Computed values

When CdIn₄O₈Zn in #216 (+1% biaxial strain in the (110) plane) is calculated with DFT (PBEsol), the average volume per atom is 13.4 Å^3/atom. We ran PBE+U on Co₁₂Eu₂P₇ in #174 and found that its average volume per atom is 12.3 Å^3/atom. We ran DFT (PBE) on In2GaP2As in P3m1 and found that its average volume per atom is 25.5 Å^3/atom. When HfO₆Ti₂ in #21 is calculated with PET-MAD-S 1.6 (machine-learned potential), the average volume per atom is 21.2 Å^3/atom. We ran DFT (PBEsol) on BaO₁₈W₆ in #183 and found that its average volume per atom is 14.5 Å^3/atom. When TiW2NbSi4 in Pmm2 (+1.6% uniaxial strain along [100]) is calculated with DFT (PBE), the average volume per atom is 15.4 Å^3/atom. When La2FeAlO6 in R-3 is calculated with CHGNet 0.3.0 (machine-learned potential) (remark: not the ground state), the average volume per atom is 11.8 Å^3/atom. We ran DFT (PBEsol) on delta′-niobium nitride in #194 and found that its average volume per atom is 10.4 Å^3/atom. In the lab, NbN (P63/mmc) shows a volume of 10.55 Å³/atom (diffraction). When Nb₄S₅Se₃ in #156 (+2% biaxial strain in the (0001) plane) is calculated with GFN1-xTB (tight binding), the average volume per atom is 17.0 Å^3/atom. We ran PET-OMat-S (machine-learned potential) on C₄NbWZr₂ in #12 (+2.4% uniaxial strain along [100]) and found that its average volume per atom is 12.0 Å^3/atom. When Ag₅In₃O₄ in #12 (at 2 GPa) is calculated with PET-OMAD-S (machine-learned potential), the average volume per atom is 18.4 Å^3/atom. When C₂TiZr in #166 is calculated with SevenNet-l3i5 (machine-learned potential), the average volume per atom is 11.7 Å^3/atom. When Ge₂LaNi₂ in #139 is calculated with DFT (PBE), the average volume per atom is 17.6 Å^3/atom. We ran PET-MAD-S 1.6 (machine-learned potential) on Ba2ZrSi2O8 in P4bm (+3% biaxial strain in the (001) plane) and found that its average volume per atom is 15.6 Å^3/atom. We ran DFT (PBE) on CrSe₃Tb in #62 and found that its average volume per atom is 21.5 Å^3/atom. We ran PBE+U on FO₃V₂ in #12 and found that its average volume per atom is 11.0 Å^3/atom. When SnGeO4 in Immm is calculated with DFT (r2SCAN), the average volume per atom is 10.7 Å^3/atom. When silver chromium disulfide (AgCrS₂) in #12 (+1.2% biaxial strain in the (001) plane) is calculated with DFT (PBEsol), the average volume per atom is 18.2 Å^3/atom. As measured, unstrained AgCrS2 (R3m) has a volume of 17.93 Å³/atom (4 K, diffraction). We ran DFT (PBEsol) on 211 MAX phase AlCNb₂ (+1.6% biaxial strain in the (11-20) plane) and found that its average volume per atom is 14.6 Å^3/atom. We ran WC on Ga₆La in #221 and found that its average volume per atom is 28.8 Å^3/atom. When GeBiTe2 in R-3m is calculated with DFT (PBEsol), the average volume per atom is 28.4 Å^3/atom. We ran DFT (PBEsol) on Ba2TaZrO6 in P4/mmm and found that its average volume per atom is 14.1 Å^3/atom. We ran PET-OMAD-S (machine-learned potential) on hcp cadmium in #194 (at 1.5 GPa) and found that its average volume per atom is 20.4 Å^3/atom. As measured, Cd (P63/mmc) at ambient pressure has a volume of 21.59 Å³/atom (diffraction). We ran PET-OMat-S (machine-learned potential) on titanium aluminum carbide 312 (Ti₃AlC₂) in #194 and found that its average volume per atom is 12.8 Å^3/atom.